Simulation summary

La2Si (space group I4/mcm) was studied in r²SCAN, where its E_f equals -0.53 eV per atom.

Within r²SCAN, AgZn2AlO4 (space group Pmn2_1) is found to have an E_f of -1.84 eV per atom.

Hf5Sn2B8 (space group P-6m2) was studied in r²SCAN, where its E_f equals -0.88 eV per atom.

Sr4La12Ni16Sn29Sb3 (space group Cmm2) was studied in r²SCAN, where its E_f equals -0.67 eV per atom.

LiMg4RhF12 (space group P2_12_12) was studied in r²SCAN, where its E_f equals -3.31 eV per atom.

Within r²SCAN, Co18Ag20Ge3 (space group P-3) is found to have an E_f of 0.07 eV per atom.

CoTi4(PO4)6 (space group R-3) was studied in r2SCAN+U, where its E_f equals -2.75 eV per atom.

ScMoGaGe3 (space group C2) was studied in r²SCAN, where its E_f equals -0.26 eV per atom.

W8Fe2Al (space group Cmmm) was studied in r²SCAN, where its E_f equals 0.01 eV per atom.

Na2ZnSi5 (space group I-42d) was studied in r2SCAN+rVV10, where its E_f equals -0.04 eV per atom.

Within r²SCAN, HfNi15Cu14H16 (space group P4) is found to have an E_f of -0.02 eV per atom.

Mg2Cd8Be10Se15S5 (space group Pc) was studied in r2SCAN+rVV10, where its E_f equals -0.93 eV per atom.

Within HSEsol, CaSiN2 (space group P212121) is found to have an E_f of -1.42 eV per atom.

Within r²SCAN, CoNi2 (space group Immm) is found to have an E_f of -0.01 eV per atom.

Within r2SCAN+rVV10, Ga7Se10 (space group C2) is found to have an E_f of -0.66 eV per atom.

Within r²SCAN, RaSiO3 (space group C2/c) is found to have an E_f of -3.17 eV per atom.

Er6NiAl5O18 (space group P-1) was studied in r²SCAN, where its E_f equals -3.49 eV per atom.

Within r²SCAN, Ac5Ni2Pd2In (space group P4/mbm) is found to have an E_f of -0.49 eV per atom.

Within r2SCAN+rVV10, HfNi6InGa6 (space group R-3m) is found to have an E_f of -0.30 eV per atom.

NaBa3BiO6 (space group R-3c) was studied in GGA-PBEsol, where its E_f equals -2.16 eV per atom.

AgScZr2Te6 (space group P-31m) was studied in r²SCAN, where its E_f equals -1.00 eV per atom.

Within LDA, C54 TiGe2 (space group Fddd) is found to have an E_f of -0.52 eV per atom.

La3NTe (space group Pnma) was studied in GGA-PBEsol, where its E_f equals -1.20 eV per atom.

Lu2TiO5 (space group Cmcm) was studied in r2SCAN+rVV10, where its E_f equals -3.66 eV per atom.

In the lab, Sr2CoMoO6 (I4/m) shows a formation enthalpy of -2423 kJ/mol (powder, 298.15 K, drop solution calorimetry). Sr2CoMoO6 (space group I4/m) was studied in r²SCAN, where its E_f equals -2.52 eV per atom.

Within r²SCAN, SnGe2Si (space group Pna2_1) is found to have an E_f of 0.05 eV per atom.

Zn4N2ClF (space group I-42m) was studied in r2SCAN+rVV10, where its E_f equals -0.77 eV per atom.

Within r²SCAN, HfZrRu4Si2 (space group P4/mmm) is found to have an E_f of -0.82 eV per atom.

Bi2Ge3Se6 (space group Cm) was studied in r2SCAN+D4, where its E_f equals -0.29 eV per atom.

Within r²SCAN, Ca9As2Se6 (space group Cmcm) is found to have an E_f of -2.00 eV per atom.

Within r²SCAN, Sc2SnO (space group Pnma) is found to have an E_f of -1.94 eV per atom.

Sc2Zr3GeS10 (space group C2/m) was studied in r²SCAN, where its E_f equals -1.70 eV per atom.